Simulation summary

rhombohedral ordered MgZr0.5Ti0.5O3 (R3) by HSE06 → calculated band gap 5.16 eV
rhombohedral CrAlF6(11-20) (R-3), 9.9 Å film by HSE06 → calculated band gap 4.44 eV
LiLuTe2 (P-3m1), (11-20) surface, 8.4 Å film by HSE06 → calculated band gap 2.51 eV
tetragonal Sn4BiTe5(110) (I4/m), 14.1 Å film by r²SCAN+SOC → calculated band gap 0.00 eV
cubic Co3NiMn4 (Im-3m) by AM05 → calculated band gap 0.00 eV
orthorhombic lanthanum(III) telluride (Fddd) by HSEsol → calculated band gap 1.66 eV [measured: La2Te3 (I-43d): band gap = 1.4 eV]
Ta8Co (I4/mmm) by PBEsol → calculated band gap 0.00 eV
monoclinic TiWNi2Si2 (P2_1/m) by HSE06 → calculated band gap 0.00 eV
tetragonal NaAgInGaTe4 (I-4) by BLYP → calculated band gap 0.21 eV
monoclinic ordered Zn0.5Hg0.5Se (Cm) by vdW-DF2 → calculated band gap 0.00 eV
trigonal germanium telluride (P3m1), sheet, 3 layers by optB86b-vdW → calculated band gap 0.26 eV [measured: bulk GeTe (distorted rock salt, R3m): band gap = 0.6 eV]
hexagonal CaNi2(10-10) (P6_3/mmc), 4.3 Å film by HSE03 → calculated band gap 0.00 eV [measured: bulk CaNi2 (Fd-3m): band gap = 0 eV (a metal, no gap)]
tetragonal Ag2InBS4(100) (I-4), 13.9 Å film by HISS → calculated band gap 2.78 eV
monoclinic OsSbTe(100) (P2_1/c), 12.1 Å film by HSE03 → calculated band gap 0.44 eV
RbMgSbBr6 (P312), (11-20) surface, 7.1 Å film by r2SCAN → calculated band gap 3.40 eV
orthorhombic Zr3CrO (Cmcm) by HSE12s → calculated band gap 0.00 eV
La3Ag2Al4 (C2/m), (110) surface, 8.5 Å film by MS0 → calculated band gap 0.00 eV
Cd3O2S (Cc), (010) surface, 11.3 Å film by HSEsol → calculated band gap 1.62 eV
triclinic ordered Zn0.4Cd0.6S0.2Te0.8 (P1) by PBE0 → calculated band gap 2.30 eV
tetragonal ordered Mg0.2Hg0.8S0.2Te0.8(100) (I-4m2), 6.8 Å film by HSE06 → calculated band gap 1.33 eV
La3Pt2CuIn3 (P-62m), (10-10) surface, 6.7 Å film by HISS → calculated band gap 0.00 eV
hexagonal Ta3Ru3GeSi2 (P-62m) by r2SCAN → calculated band gap 0.00 eV
hexagonal Zr2CrTi3 (P6_3/mmc) by HISS → calculated band gap 0.00 eV
CsRbCaCl4, (100) film, about 8 Å thick by HSEsol → calculated band gap 5.74 eV